Simulation summary

r²SCAN run on Th2C (R-3m), (0001)-oriented surface finished: surface formation energy = 0.7 J/m²
r²SCAN run on BaMg11Au (C2/m) finished: calculated density = 3.18 g/cc, formation energy with respect to competing phases = 31 meV per atom, cohesion energy = 2.02 eV per atom, density of states at the Fermi level = 0.45 per eV per atom
AMSET (on r²SCAN's bands) run on BaAgBiSe3 (P21/c), wavelength: 355, thickness: 2000, diameter: 50, bias: 3, gap: HSE06, bands: semilocal finished: photodiode electron mobility μ_n = 26.2 cm²/Vs, μ_h (photodiode) = 3.5 cm²/Vs
r²SCAN run on Y2IrGa3 (Cm) finished: degree of current spin polarization (negative when minority-spin dominated) = 0.00 %, smallest unscreened plasma frequency for any polarisation direction = 3.24 eV, highest Drude plasma frequency along any direction = 4.74 eV, resistivity–mean free path product = 16.0 10⁻¹⁶ Ω m², product of bulk resistivity and mean free path along the most favourable axis = 11.4 10⁻¹⁶ Ω m², (ρλ)_max (worst axis) = 20.6 10⁻¹⁶ Ω m²
r²SCAN run on Sr2Ti6O13 (C2/m) finished: calculated density = 4.33 g/cc, formation energy with respect to competing phases = 8 meV per atom, cohesion energy = 6.62 eV per atom
r²SCAN+U run on zinc orthogermanate (Imma) finished: average volume per atom = 10 Å^3/atom; vs experiment: Zn2GeO4 (R-3): volume 13.41 Å³/atom (diffraction)
r²SCAN+U run on CrMoF6 (R-3), (01-12)-oriented surface finished: surface formation energy = 0.9 J/m²
r²SCAN+U run on hexagonal cobaltous oxide finished: average volume per atom = 12 Å^3/atom; vs experiment: CoO (Fm-3m): volume 9.68 Å³/atom (diffraction)
r²SCAN run on Ce4Ge5Si2 (Cm) finished: average volume per atom = 23 Å^3/atom
r²SCAN run on OsGe (P213) finished: r2SCAN phonon thermal conductivity in the a direction at 300 K from Boltzmann transport theory = 9.04 W/m-K, κ_ph(300 K) parallel to b from the Peierls–Boltzmann equation at the r²SCAN level = 9.04 W/m-K, c-axis lattice thermal conductivity at 300 K from the Boltzmann transport equation with r2SCAN = 9.04 W/m-K, phonon MFP at 50% of cumulative κ_L at 300 K from the Boltzmann transport equation with r2SCAN = 43.4 nm, isotopically pure average lattice thermal conductivity at 300 K (r2SCAN, BTE) = 9.19 W/m-K, 4ph scattering rate Γ_4ph normalised by the total rate for heat-carrying modes at 300 K (BTE with r2SCAN force constants) = 4.6 %
r²SCAN+rVV10 run on Sc2SiSe (Cmcm), (010) surface finished: WF = 3.5 eV
r²SCAN run on CaIrIn4 (Pmma) finished: average volume per atom = 23 Å^3/atom